DFT results

Task: estimate the r2SCAN+rVV10 result for a tetragonal TaSiAs(100) slab (P4/nmm, #129) (7.0 Å film).
Answer: calculated band-gap energy 0.0 eV

In experiments on InP (P63mc), the band gap is 1.42 eV (nanostructure, 300 K, photoluminescence).
Task: estimate the PBEsol+D3 result for wurtzite indium phosphide (P63mc, #186).
Answer: calculated band-gap energy 0.5 eV

Task: estimate the DFT-PBEsol result for orthorhombic SnSi5 (Fmm2, #42).
Answer: lattice constant a 3.958 Å, b-axis length 9.553 Å and cell parameter along the c axis 29.72 Å

Q: What does PBE+D3(BJ) give for an orthorhombic Ga2AlAs3(010) slab (Imm2, #44) (6.0 Å film) (remark: doubtful: it includes the strain energy of another functional's geometry)?
A: The E_surf is 0.8 J/m².

Task: estimate the DFT-PBEsol result for hexagonal SnSi (P63mc, #186).
Answer: ΔHf 0.2 eV/atom

Q: What does DFT-r2SCAN give for an orthorhombic Mg3Zn2O5(010) slab (Immm, #71) (6.4 Å film)?
A: The E_vac − E_VBM is 5.3 eV.

Q: What does PBEsol+D3 give for trigonal Zn3SeTe2 (P3m1, #156)?
A: The elastic constant C13 is 35.12 GPa, the elastic constant C33 is 94.53 GPa, the elastic constant C44 is 18.19 GPa, the νH is 0.329, the longitudinal wave velocity of the polycrystalline aggregate is 3.851 km s⁻¹ and the transverse elastic wave velocity in the polycrystal is 1.944 km s⁻¹.

Q: What does DFT-PBEsol give for monoclinic Fe2Co3 (C2/m, #12)?
A: The mean atomic volume is 11 Å3/atom.

Q: What does DFT-PBE give for Bi substituting for Se (site 1 of 2) in Zn3S2Se (P3m1) (1 in 8) (remark: doubtful: the moment doesn't fit the electron count, so bands are partly filled on this k-mesh)?
A: The total magnetization of the cell is 0.556 Bohr magnetons and the maximum site-projected spin moment is 0.094 Bohr magnetons.

As measured, undoped CuP2 (P21/c) has a band gap of 1.51 eV (optical absorption edge at room temperature).
Q: What does DFT-r2SCAN give for a neutral vacancy on the P sublattice (V_P) (5-fold site) in monoclinic copper diphosphide (CuP2) (P21/c, #14) (24-atom cell)?
A: The calculated widest DOS gap near the Fermi level EF is 0.658 eV and the calculated HOMO-LUMO gap is 0.000 eV.

When Y3Al2 (P42/mnm) is measured, a = 8.239, c = 7.648 Å. When Y3Al2 (phase not stated) is measured, the density is 4.101 g/cm³ (X-ray density).
Task: estimate the DFT-PBE result for Y3Al2 (P42/mnm).
Answer: lattice constant a 8.245 Å, cell parameter along the c axis 7.630 Å, ρ_calc 4.107 g/cm3, mean nearest-neighbor separation 3.006 Å and minimum distance between any two atoms 2.769 Å

Task: estimate the DFT (LDA) result for a (10-10)-oriented film of Mg2PtSi (about 7 Å thick (on the ordered crystal's own axes), with In for the outermost Mg).
Answer: work function φ 4.5 eV

Task: estimate the DFT-PBE result for orthorhombic ScIn2AlN4 (Pmmm, #47).
Answer: ρ_calc 6.372 g/cm3, mean nearest-neighbor separation 2.224 Å, lattice constant a 3.189 Å, b-axis length 4.587 Å, cell parameter along the c axis 6.372 Å and average bond length from Sc to its 6 closest atoms 2.322 Å

Task: estimate the DFT (LDA) result for an orthorhombic palladium monogermanide(001) slab (9.5 Å film).
Answer: DOS within ~0.2 eV of EF 0.518 states/eV per atom

Q: What does DFT-PBE give for a neutral Al-on-P antisite in GaAlPSb (R3m) (28-atom cell, from the pure elements) (remark: doubtful: it includes the strain energy of another functional's geometry)?
A: The E_form is 2.2 eV.

Task: estimate the DFT-PBEsol result for a monoclinic CoNiAl2(100) slab (P21, #4) (13.7 Å film).
Answer: E_surf 2.0 J/m²

Task: estimate the DFT (LDA) result for cubic B4Sb3As (P-43m, #215) (remark: doubtful: it includes the strain energy of another functional's geometry).
Answer: ΔH_mix relative to BSb (F-43m) and BAs (F-43m) 42.62 meV atom⁻¹

Q: What does DFT-r2SCAN give for a sheet of Hf2ZrPtS8?
A: The E_vac − E_CBM is 5.4 eV.

Task: estimate the DFT-PBEsol result for a neutral Ge vacancy in ZrGeSb (P4/nmm) (24-atom cell, from the pure elements).
Answer: E_form 2.2 eV

Q: What does BLYP give for a (001)-oriented film of lead (Pb) (about 7 Å thick, with Bi for the outermost Pb)?
A: The DOS within ~0.2 eV of EF is 0.717 states/eV per atom.

Q: What does DFT-PBE give for the (100) surface of KMgSb (P4/nmm) (14.5 Å film)?
A: The E_vac − E_VBM is 3.6 eV.

Q: What does PET-OMat-S (machine-learned potential) give for a TiAl3-type TaGa3(100) slab (5.7 Å film)?
A: The E_surf is 1.5 J/m².

Task: estimate the AM05 result for a neutral Ir-on-Al antisite in B2 IrAl (Pm-3m) (32-atom cell, Al-rich) (remark: doubtful: it includes the strain energy of another functional's geometry).
Answer: E_form 5.7 eV

Measurements on Al2O3 (phase not stated) find a mean surface energy of 0.905 J/m² (face).
Q: What does DFT-PBE give for the (11-20) surface of rhombohedral alumina (Al2O3) (R-3, #148) (4.8 Å film) (remark: doubtful: it includes the strain energy of another functional's geometry)?
A: The E_surf is 1.4 J/m².